First-principles data

crystal & space group & case & theory & remark & result & measured \\
\hline
ZrNiGe & P4/nmm & - & r2SCAN & - & V/N 15.8 A^3/atom & - \\
Mn$_2$N (dimanganese nitride) & P-31m & - & MACE-MPA-0 (machine-learned potential) & - & V/N 9.8 A^3/atom & - \\
MnFe$_3$ & Pmma & +4.5% strain along [100], no Poisson relaxation & HSE06 & - & calculated energy gap 0.00 eV & - \\
K2Au4AsP & C2 & C2 order & PBEsol & - & total-energy difference E − E(ordered I-4) 3.571 meV/atom & - \\
LuMn$_2$Ge$_2$ & I4/mmm & - & PBEsol+SOC & - & density of electronic states g(E) within roughly 0.2 eV on either side of the Fermi level 0.690 states/eV per atom; maximum site-projected spin moment 2.374 μB; highest atom-resolved orbital moment m$_L$ in absolute value 0.014 μB & ordered moment = 2.32 μB (polycrystal, for Mn, 2 K, neutron powder diffraction) \\
MnFe$_4$Al$_3$ & P4/mmm & - & PBEsol & - & elastic modulus C$_{44}$ 161.9 GPa; maximum site-projected spin moment 1.776 μB; Poisson's ratio from the Hill-averaged bulk and shear moduli 0.261; longitudinal wave velocity of the polycrystalline aggregate 7.415 km/s; aggregate shear-wave velocity V$_S$ 4.216 km/s; Debye temperature (elastic) 623.9 K & - \\
Ag$_7$Pb & Fm-3m & - & SCAN+rVV10 & doubtful: the k-mesh, or the interpolation on it, may be too coarse & density of electronic states g(E) within roughly 0.2 eV on either side of the Fermi level 0.265 states/eV per atom & - \\
Hf$_2$PtSe$_6$ & R-3 & - & HSE06+D3 & - & calculated smallest valence-to-conduction band gap at the same k-point 1.746 eV & - \\
CsLuCdSe3 & Cmcm & - & SCAN & - & calculated smallest valence-to-conduction band gap at the same k-point 2.620 eV & - \\
TiVO$_4$ & Cmmm & - & r2SCAN & - & magnetic moment per atom 0.17 μB/atom & - \\
TiPd$_2$In & P4/mmm & - & PBEsol & - & calculated energy gap 0.00 eV & - \\
Pt$_2$ZnGa$_2$ & P-3m1 & - & HISS+SOC & - & calculated energy gap 0.00 eV & - \\
Zr$_2$V$_2$C$_3$N & R-3m & lattice parameters set to Ti$_2$V$_2$C$_3$N values & PBEsol+DMFT & - & maximum long-time d-shell magnetic moment in the paramagnetic phase 0.142 μB; maximum equal-time d-shell moment 1.716 μB; quasiparticle mass enhancement factor m*/m$_b$ 1.123 & - \\
Y2SO6 & I-42m & - & rMS-RPBEl & - & V/N 13.0 A^3/atom & - \\
BaCaMn4As4 & Pm & +2% biaxial strain in the (001) plane & PBEsol+DMFT & - & calculated energy gap 0.00 eV & - \\
Cu$_2$CaGeS$_2$Se$_2$ & C2 & - & PBEsol & - & V/N 21.5 A^3/atom & - \\